Simulation summary

When P substituting for N (3-fold site) in Th3N4 [R-3m] (25% P) is calculated with HSE06, the calculated widest gap near the Fermi level is 1.982 eV and the calculated gap between filled and empty levels is 1.982 eV. As measured, undoped Th3N4 (R-3m) has a band gap of 1.7 eV.
We ran r2SCAN on the point defect Hf_Ag in AgBC₄N₄ (silver tetracyanoborate) [P4̄3m] (1 out of 4) and found that its calculated widest gap near the Fermi level is 2.837 eV.
We ran DD-PBE0 on the neutral point defect Arᵢ in H₃ILiN [P2₁] (periodic cell with 48 atoms) and found that its calculated widest gap near the Fermi level is 6.658 eV and its calculated gap between filled and empty levels is 6.658 eV.
We ran PBEsol on the neutral point defect Ca_Zn in CaP₂Zn₂ [P3̄m1] (periodic cell with 30 atoms) and found that its calculated widest gap near the Fermi level is 0.816 eV and its calculated gap between filled and empty levels is 0.816 eV.
When the neutral point defect Hᵢ in GeSi₅ [C222] (periodic cell with 48 atoms) is calculated with HSE06, the calculated widest gap near the Fermi level is 0.977 eV and the calculated gap between filled and empty levels is 0.000 eV.
When CdGa6N2P5 [C2] (far pair) is calculated with r2SCAN, the calculated widest gap near the Fermi level is 0.203 eV and the calculated gap between filled and empty levels is 0.000 eV.
We ran LDA on the neutral point defect V_O (site 1 of 2) in MgO₂Zn [Pmc2₁] (periodic cell with 32 atoms) and found that its calculated widest gap near the Fermi level is 2.265 eV and its calculated gap between filled and empty levels is 2.265 eV. As measured, Mg0.5Zn0.5O (alloy) has a band gap of 4.5 eV (film).
We ran evGW@r2SCAN on the point defect Ni_Te in TeO₂ (tellurium dioxide) [P2₁2₁2₁] (25% Ni substitution) and found that its calculated widest gap near the Fermi level is 2.522 eV and its calculated gap between filled and empty levels is 2.522 eV. When undoped TeO2 (α, P41212) is measured, the optical gap is 3.75 eV.
We ran mTASK on the point defect Si_O (site 1 of 3) in Ta₂O₅ (tantalum pentoxide) [Pmmn] (2.5% Si substitution) and found that its calculated widest gap near the Fermi level is 1.643 eV and its calculated gap between filled and empty levels is 0.935 eV. In the lab, undoped Ta2O5 (phase not stated) shows a band gap of 4.0 eV (approximate).
When the neutral point defect Seᵢ in HfS₄Se₄Zr₃ [P1] (periodic cell with 24 atoms) is calculated with vdW-DF, the calculated widest gap near the Fermi level is 0.438 eV and the calculated gap between filled and empty levels is 0.438 eV.
When AlCaLiN₂ [P2₁/c] is calculated with HSEsol, the calculated widest gap near the Fermi level is 3.972 eV and the calculated gap between filled and empty levels is 3.972 eV.
When the neutral point defect V_Te (site 1 of 4) in AsTe₂ [P2₁] (periodic cell with 36 atoms) is calculated with HSE06+D3(BJ), the calculated widest gap near the Fermi level is 0.346 eV and the calculated gap between filled and empty levels is 0.346 eV.
When the neutral point defect Sn_Ge in GeSnTe₂ [Fdd2] (periodic cell with 32 atoms) is calculated with r2SCAN, the calculated widest gap near the Fermi level is 0.396 eV and the calculated gap between filled and empty levels is 0.396 eV.
When the neutral point defect As_Sb (site 2 of 2) in Al₄As₃Sb [P3m1] (periodic cell with 64 atoms) is calculated with HSE06, the calculated widest gap near the Fermi level is 1.214 eV and the calculated gap between filled and empty levels is 1.214 eV.
When BF₅Zn [C2/c] is calculated with HSE06, the calculated widest gap near the Fermi level is 7.848 eV and the calculated gap between filled and empty levels is 7.848 eV.
When the point defect Sn_Tl in Cu₂InS₄Tl [I4̄] (1 out of 4) is calculated with r2SCAN50, the calculated widest gap near the Fermi level is 1.538 eV and the calculated gap between filled and empty levels is 0.000 eV.
When Cs₂Li₂O₄Ti [P1̄] is calculated with HSE06, the calculated widest gap near the Fermi level is 5.586 eV and the calculated gap between filled and empty levels is 5.586 eV.
When the neutral point defect V_Cs in Br₄Cs₂I₂Pd [I4/mmm] (periodic cell with 36 atoms) is calculated with r2SCAN+D3(BJ)-ATM, the calculated widest gap near the Fermi level is 0.903 eV and the calculated gap between filled and empty levels is 0.000 eV.
When BiLaSe₄Tl₂ [P2/m] is calculated with HSEsol, the calculated widest gap near the Fermi level is 0.988 eV and the calculated gap between filled and empty levels is 0.988 eV.
When CdMgSeTe [Cc] is calculated with HSE06, the calculated widest gap near the Fermi level is 2.288 eV and the calculated gap between filled and empty levels is 2.288 eV.
We ran r2SCAN on the neutral point defect Sb_Sc in K₂SbScTe₄ [P2/m] (periodic cell with 32 atoms) and found that its calculated widest gap near the Fermi level is 1.469 eV and its calculated gap between filled and empty levels is 1.469 eV.
When AlB₂BiO₆ [C2] is calculated with LDA, the calculated widest gap near the Fermi level is 4.033 eV and the calculated gap between filled and empty levels is 4.033 eV.
We ran PBEsol on the point defect Lu_Pt in PtS (platinum(II) sulfide) [P4₂/mmc] (1 out of 16) and found that its calculated widest gap near the Fermi level is 0.445 eV and its calculated gap between filled and empty levels is 0.000 eV. When undoped PtS (P42/mmc) is measured, the optical gap is 1.4 eV (at an unstated temperature, by diffuse reflectance).
When CdMgSTe [Pmm2] is calculated with CAM-B3LYP, the calculated widest gap near the Fermi level is 4.565 eV and the calculated gap between filled and empty levels is 4.565 eV.